Within DFT-PBEsol, cubic Mn1 S2 in #205 (-2.25% [111] uniaxial strain, lateral dimensions fixed) is found to have a density of states within about 0.4 eV of the Fermi level of 0.634 states/eV per atom, a spin polarisation near the Fermi level of -94.12 %, a largest spin moment on one atom of 1.109 μB, an energy relative to the unstrained cell of 6.204 meV/atom and a uniaxial stress, positive in tension of -6.317 GPa. Experiment gives unstrained Mn1 S2 (pyrite, Pa-3) an ordered moment of 5 μB (for Mn).
tetragonal In1 Nd1 O1 S1 in #129 was studied in DFT-PBEsol, where its magnetic moment equals 0.70 μB per atom.
Within DFT-PBEsol, rhombohedral Pt1 Rh1 in #166 is found to have a density of 17.35 g/cm³, a mean distance to the nearest neighbour of 2.717 Å, a lattice constant a of 2.727 Å, a lattice constant c of 13.28 Å and a mean distance from the Rh site to its 12 nearest neighbours of 2.722 Å.
Within DFT-PBEsol, trigonal O8 Si2 Sn1 Ti1 in #143 (at 4.5 GPa) is found to have a computed band gap of 3.70 eV.
isoferroplatinum (FePt3) was studied in optB88-vdW (remark: not the ground state), where its volume equals 15.1 Å³ per atom. Experimentally, it has a volume of 14.42 Å³/atom (diffraction).
tetragonal Cu2 N1 Ni2 in #123 (under uniaxial strain of +1.6% in the [110] direction) was studied in DFT-PBE, where its magnetic moment equals 0.08 μB per atom.
Within rev-vdW-DF2, trigonal Ge2 Sc2 Te5 in #164 (under uniaxial strain of -1.2% in the [11-20] direction) is found to have a lattice constant a of 4.165 Å, a lattice constant c of 17.11 Å, a density of 5.683 g/cm³, a mean distance to the nearest neighbour of 2.910 Å, a shortest distance from Te to its first shell of neighbours of 2.838 Å and a longest distance from Te to its first shell of neighbours of 3.071 Å.
trigonal Ag1 Br2 K1 in #164 was studied in DFT-PBEsol, where its formation energy equals -1.08 eV per atom.
A 2D form of Se1 Te1 W1 (isotropic in-plane strain of +2.4%) was studied in DFT-r2SCAN, where its energy relative to the unstrained cell equals 15.12 meV/atom and its mean in-plane stress, positive in tension equals 2.874 N/m.
CoIr3Ni2Si3 in P3m1 was studied in MACE-MPA-0 (machine-learned potential), where its volume equals 13.9 Å³ per atom.
trigonal ordered Cd0.25Zn0.75S in #156 (under uniaxial strain of +2.4% in the [1-100] direction) was studied in DFT-r2SCAN, where its electron effective mass equals 0.19 electron masses.
Within HSE06@PBE, HfSi2O6 in C2 (+1.6% biaxial strain in the (001) plane) is found to have a computed smallest direct gap of 6.935 eV.
Within DFT-PBEsol, zinc blende Si0.5Ge0.5 in #216 ((001) in-plane biaxial strain of +1.5%) is found to have a computed band gap of 0.22 eV. Experimentally, Si0.5Ge0.5 (alloy, amorphous) has an optical gap of 1.43 eV (film, hydrogenated a-Si,Ge:H, about 50 at.% Ge, magnetron sputtered, Tauc plot).
trigonal Al1 In1 N1 Sb1 in #156 was studied in MACE-MPA-0 (machine-learned potential), where its shear modulus (Hill average) equals 20.83 GPa, its Young's modulus (Hill average) equals 56.03 GPa, its elastic constant C11 equals 75.37 GPa, its elastic constant C12 equals 44.83 GPa, its elastic constant C13 equals 48.49 GPa and its elastic constant C33 equals 122.3 GPa.
Within DFT-PBEsol, trigonal ordered Sn0.5Ge0.25Si0.25 in #156 is found to have a volume of 27.7 Å³ per atom.
Within rVV10, TaVSn2S6TeSe in P3m1 (+2.4% biaxial strain in the (0001) plane) is found to have a volume of 23.8 Å³ per atom.
Ti2NbCo9 in Cmmm (+3.6% uniaxial strain along [100]) was studied in DFT-r2SCAN, where its volume equals 11.5 Å³ per atom.
Within DFT-PBEsol, SnGe9Si2 in P3m1 is found to have a volume of 23.3 Å³ per atom.
tetragonal Ru2 Ti1 W1 in #123 ((001) in-plane biaxial strain of +3%) was studied in DFT-PBE, where its density of states within about 0.2 eV of the Fermi level equals 0.854 states/eV per atom and its mean Fermi velocity equals 3.471 10⁵ m/s.
alpha-AlAsO4 ((0001) in-plane biaxial strain of +4.5%) was studied in PBE0@PBE, where its computed band gap equals 6.64 eV.
mullite-type Bi2Al4O9 ((001) in-plane biaxial strain of -1.5%) was studied in DFT-PBEsol, where its volume equals 11.7 Å³ per atom. Experimentally, unstrained Bi2Al4O9 (Pbam) has a volume of 11.87 Å³/atom (diffraction).
Within r²SCAN+rVV10, orthorhombic Hf1 Nb1 O4 in #59 is found to have a computed band gap of 0.00 eV.
trigonal Al1 La1 O3 in #156 was studied in PBE0, where its computed band gap equals 4.60 eV. Measurements on Al1 La1 O3 (R-3c) find a band gap of 5.6 eV (single crystal, optical measurement).
cubic K3Sb was studied in DFT-PBEsol, where its volume equals 36.7 Å³ per atom. In the lab, K3Sb (Fm-3m) shows a volume of 38.29 Å³/atom (diffraction).